DFT results

## rhombohedral Ga2PtK (R-3m), element: K
PBEsol, harmonic results
lowest zone-centre optic phonon wavenumber calculated with PBEsol (negative when imaginary): 70 cm⁻¹
GGA-PBEsol frequency of the top Gamma-point phonon excluding the LO shift: 206 cm⁻¹
min ωph(q) over cell-doubling q (PBEsol, < 0 if imaginary): 23 cm⁻¹
most negative phonon frequency (PBEsol, 0 if no imaginary modes): 0 cm⁻¹
highest phonon frequency calculated with PBEsol: 233 cm⁻¹
centroid of the PBEsol phonon density of states: 123 cm⁻¹

## monoclinic ThPO3F3 (Cc)
PBEsol, harmonic results
lowest zone-centre optic phonon wavenumber calculated with PBEsol (negative when imaginary): 29 cm⁻¹
GGA-PBEsol frequency of the top Gamma-point phonon excluding the LO shift: 1170 cm⁻¹
min ωph(q) over cell-doubling q (PBEsol, < 0 if imaginary): 23 cm⁻¹
most negative phonon frequency (PBEsol, 0 if no imaginary modes): 0 cm⁻¹
highest phonon frequency calculated with PBEsol: 1238 cm⁻¹
centroid of the PBEsol phonon density of states: 377 cm⁻¹

## cubic TiHgCs2F6 (Fm-3m), element: Ti
PBEsol, harmonic results
lowest zone-centre optic phonon wavenumber calculated with PBEsol (negative when imaginary): -74 cm⁻¹
GGA-PBEsol frequency of the top Gamma-point phonon excluding the LO shift: 588 cm⁻¹
min ωph(q) over cell-doubling q (PBEsol, < 0 if imaginary): -73 cm⁻¹
most negative phonon frequency (PBEsol, 0 if no imaginary modes): -74 cm⁻¹
highest phonon frequency calculated with PBEsol: 624 cm⁻¹

## cubic SnRhHf (F-43m)
PBEsol, harmonic results
lowest zone-centre optic phonon wavenumber calculated with PBEsol (negative when imaginary): 152 cm⁻¹
GGA-PBEsol frequency of the top Gamma-point phonon excluding the LO shift: 162 cm⁻¹
min ωph(q) over cell-doubling q (PBEsol, < 0 if imaginary): 74 cm⁻¹
most negative phonon frequency (PBEsol, 0 if no imaginary modes): 0 cm⁻¹
highest phonon frequency calculated with PBEsol: 188 cm⁻¹
centroid of the PBEsol phonon density of states: 129 cm⁻¹

## rhombohedral Ta2Ti2K4O11 (R-3m), element: Ti
PBEsol, harmonic results
lowest zone-centre optic phonon wavenumber calculated with PBEsol (negative when imaginary): -35 cm⁻¹
GGA-PBEsol frequency of the top Gamma-point phonon excluding the LO shift: 924 cm⁻¹
min ωph(q) over cell-doubling q (PBEsol, < 0 if imaginary): -16 cm⁻¹
most negative phonon frequency (PBEsol, 0 if no imaginary modes): -35 cm⁻¹
highest phonon frequency calculated with PBEsol: 968 cm⁻¹

## CaC2-type BaO2
PBEsol, harmonic results
lowest zone-centre optic phonon wavenumber calculated with PBEsol (negative when imaginary): 161 cm⁻¹
GGA-PBEsol frequency of the top Gamma-point phonon excluding the LO shift: 916 cm⁻¹
min ωph(q) over cell-doubling q (PBEsol, < 0 if imaginary): 62 cm⁻¹
most negative phonon frequency (PBEsol, 0 if no imaginary modes): 0 cm⁻¹
highest phonon frequency calculated with PBEsol: 920 cm⁻¹
centroid of the PBEsol phonon density of states: 245 cm⁻¹
expt.: highest zone-centre phonon = 843 cm⁻¹ (powder, Raman)

## rhombohedral Cd4Mg2Na3P5 (R-3m)
PBEsol, harmonic results
lowest zone-centre optic phonon wavenumber calculated with PBEsol (negative when imaginary): 29 cm⁻¹
GGA-PBEsol frequency of the top Gamma-point phonon excluding the LO shift: 372 cm⁻¹
min ωph(q) over cell-doubling q (PBEsol, < 0 if imaginary): 17 cm⁻¹
most negative phonon frequency (PBEsol, 0 if no imaginary modes): 0 cm⁻¹
highest phonon frequency calculated with PBEsol: 372 cm⁻¹
centroid of the PBEsol phonon density of states: 166 cm⁻¹

## tetragonal InNaTe2 (I4/mcm), element: Na
PBEsol, harmonic results
lowest zone-centre optic phonon wavenumber calculated with PBEsol (negative when imaginary): 46 cm⁻¹
GGA-PBEsol frequency of the top Gamma-point phonon excluding the LO shift: 188 cm⁻¹
min ωph(q) over cell-doubling q (PBEsol, < 0 if imaginary): 25 cm⁻¹
most negative phonon frequency (PBEsol, 0 if no imaginary modes): 0 cm⁻¹
highest phonon frequency calculated with PBEsol: 194 cm⁻¹
centroid of the PBEsol phonon density of states: 93 cm⁻¹

## rock-salt RbF (Fm-3m)
PBEsol, harmonic results
lowest zone-centre optic phonon wavenumber calculated with PBEsol (negative when imaginary): 146 cm⁻¹
GGA-PBEsol frequency of the top Gamma-point phonon excluding the LO shift: 146 cm⁻¹
min ωph(q) over cell-doubling q (PBEsol, < 0 if imaginary): 58 cm⁻¹
most negative phonon frequency (PBEsol, 0 if no imaginary modes): 0 cm⁻¹
highest phonon frequency calculated with PBEsol: 265 cm⁻¹
centroid of the PBEsol phonon density of states: 126 cm⁻¹
expt.: highest zone-centre phonon = 156 cm⁻¹ (far-infrared reflection)

## Pt3Au2Ga6Al4 (R-3m)
PBEsol, harmonic results
lowest zone-centre optic phonon wavenumber calculated with PBEsol (negative when imaginary): 23 cm⁻¹
GGA-PBEsol frequency of the top Gamma-point phonon excluding the LO shift: 292 cm⁻¹
min ωph(q) over cell-doubling q (PBEsol, < 0 if imaginary): 14 cm⁻¹
most negative phonon frequency (PBEsol, 0 if no imaginary modes): 0 cm⁻¹
highest phonon frequency calculated with PBEsol: 313 cm⁻¹
centroid of the PBEsol phonon density of states: 160 cm⁻¹

## cubic ReLaCs2O6 (Fm-3m)
PBEsol, harmonic results
lowest zone-centre optic phonon wavenumber calculated with PBEsol (negative when imaginary): 94 cm⁻¹
GGA-PBEsol frequency of the top Gamma-point phonon excluding the LO shift: 824 cm⁻¹
min ωph(q) over cell-doubling q (PBEsol, < 0 if imaginary): 66 cm⁻¹
most negative phonon frequency (PBEsol, 0 if no imaginary modes): 0 cm⁻¹
highest phonon frequency calculated with PBEsol: 824 cm⁻¹
centroid of the PBEsol phonon density of states: 278 cm⁻¹

## tetragonal AlCsI4 (I-4)
PBEsol, harmonic results
lowest zone-centre optic phonon wavenumber calculated with PBEsol (negative when imaginary): 18 cm⁻¹
GGA-PBEsol frequency of the top Gamma-point phonon excluding the LO shift: 330 cm⁻¹
min ωph(q) over cell-doubling q (PBEsol, < 0 if imaginary): 8 cm⁻¹
most negative phonon frequency (PBEsol, 0 if no imaginary modes): 0 cm⁻¹
highest phonon frequency calculated with PBEsol: 350 cm⁻¹
centroid of the PBEsol phonon density of states: 97 cm⁻¹